Simulation summary

Task: estimate the DFT (PBE) result for WMo₂(001) [Fmmm] (6.7 Å film) (remark: doubtful: it includes the strain energy of another functional's geometry).
Answer: surface energy per unit area 2.9 J/m^2

Task: estimate the HSE06 hybrid DFT result for Ti incorporated on the Bi sublattice in a sheet of BiSbSe₃ (1 in 4) (remark: doubtful: the run may have ended in a false, metastable or unconverged electronic or spin state).
Answer: ionization potential (IP) 5.5 eV

Task: estimate the vdW-DF result for LuScSi2O7 [C2].
Answer: calculated bandgap 4.6 eV

Q: What does DFT-LDA give for F substituting for O in a sheet of SnO (1 in 18) (remark: doubtful)?
A: The workfunction is 2.8 eV.

Task: estimate the PET-OMat-S (machine-learned potential) result for 2H Cu₃Al martensite.
Answer: atomic volume 12 Å^3/atom

Task: estimate the r2SCAN meta-GGA result for Hf₂ZrW₃N₆ [P3].
Answer: mass density 12.92 g/cm³, average distance from each atom to its closest neighbor 2.093 angstrom, lattice parameter along the a axis 5.246 angstrom, lattice constant c 5.843 angstrom, mean Hf–neighbor distance (3 nearest neighbors) 2.152 angstrom and mean Zr–neighbor distance (3 nearest neighbors) 2.225 angstrom

Task: estimate the r²SCAN+D3(BJ)-ATM result for Ga₂AlAs₃(100) [Imm2] (10.0 Å film).
Answer: ionization potential (IP) 5.3 eV

Q: What does DFT (PBE) give for GaAlS₃(100) [C2/m] (7.6 Å film)?
A: The ionization potential (IP) is 6.0 eV.

Q: What does DFT (PBEsol) give for AuCu₃(11-20) [R-3m] (8.1 Å film) (remark: doubtful: the k-mesh, or the interpolation on it, may be too coarse)?
A: The density of states N(E) averaged over approximately E_F ± 0.2 eV is 0.341 states/eV per atom.

Experimentally, the (110) surface of GaP (F-43m) has an ionisation energy of 6.01 eV ((110) face).
Task: estimate the HSE06@PBE result for the (110) surface of zinc-blende GaP [F-43m] (15.4 Å film).
Answer: ionization potential (IP) 5.7 eV

Q: What does DFT (PBE) give for a 2D sheet of Bi₂As₂Se₃Te₃ (remark: doubtful)?
A: The electron affinity χ is 4.6 eV.

Task: estimate the WC result for Ga incorporated on the Ge sublattice in ordered Ge₀.₅Si₀.₅O₂ [P-42₁m] (1 in 4) (remark: doubtful: it includes the strain energy of another functional's geometry).
Answer: substitution energy E_sub 1.1 eV

Task: estimate the DFT (PBEsol) result for the (11-20) surface of anti-CdCl2-type Cs2O [R-3m] (14.4 Å film).
Answer: surface energy per unit area 0.2 J/m^2

Q: What does rev-vdW-DF2 give for a 2D sheet of ordered Sn₀.₇₅Ge₀.₂₅O [P2₁] (1 layer)?
A: The average distance from each atom to its closest neighbor is 2.058 angstrom, the thickness d from the bottommost to the topmost atom is 2.860 angstrom, the lattice parameter along the a axis is 3.847 angstrom and the b-axis lattice constant is 6.476 angstrom.

Task: estimate the r2SCAN meta-GGA result for F incorporated on the C sublattice (site 3 of 4) in Zr₂Ta₅C₇ [C2/m] (1 in 21).
Answer: density of states N(E) averaged over approximately E_F ± 0.4 eV 0.256 states/eV per atom

When Bi2O2Se (I4/mmm) is measured, the ionisation energy is 5.1 eV (n-type, valence band level).
Task: estimate the PBE+D3(BJ) result for bismuth oxyselenide(101) [I4/mmm] (11.1 Å film).
Answer: ionization potential (IP) 4.6 eV